Calculated properties

Within BLYP, fluorite CdF2 [Fm-3m] is found to have a single-crystal elastic constant C33 of 158 GPa, a single-crystal elastic constant C44 of 14.6 GPa and a single-crystal elastic constant C66 of 14.6 GPa. Measurements on it find a C44 of 21.75 GPa.
Within AM05, CuBiOSe [P4/nmm, #129] is found to have a single-crystal elastic constant C33 of 96.9 GPa, a single-crystal elastic constant C44 of 31.3 GPa and a single-crystal elastic constant C66 of 44.9 GPa.
Within LDA, β-Ga₂O₃ is found to have a single-crystal elastic constant C33 of 352 GPa, a single-crystal elastic constant C44 of 57.4 GPa and a single-crystal elastic constant C66 of 96.2 GPa.
zinc blende BP was studied in RPBE, where its single-crystal elastic constant C33 equals 330 GPa, its single-crystal elastic constant C44 equals 180 GPa and its single-crystal elastic constant C66 equals 180 GPa. In experiments on it, the C44 is 160 GPa (293 K).
jacobsite (Fe₂MnO₄) was studied in optB88-vdW, where its single-crystal elastic constant C33 equals 202 GPa, its single-crystal elastic constant C44 equals 66.3 GPa and its single-crystal elastic constant C66 equals 66.3 GPa.
Within r²SCAN0, Na2Mg(CO3)2 [R-3] is found to have a single-crystal elastic constant C33 of 113 GPa, a single-crystal elastic constant C44 of 26.6 GPa and a single-crystal elastic constant C66 of 71.6 GPa.
Within MS2, cubic PbF₂ is found to have a single-crystal elastic constant C33 of 113 GPa, a single-crystal elastic constant C44 of 21.9 GPa and a single-crystal elastic constant C66 of 21.9 GPa. Measurements on PbF2 (Fm-3m) find a C44 of 24.54 GPa (fluorite, single crystal).
Within HSE06+D3, Fe₂SiO₄ [Pnma, #62] (remark: D3 may have made this false) is found to have a single-crystal elastic constant C33 of 281 GPa, a single-crystal elastic constant C44 of 48.9 GPa and a single-crystal elastic constant C66 of 33.1 GPa.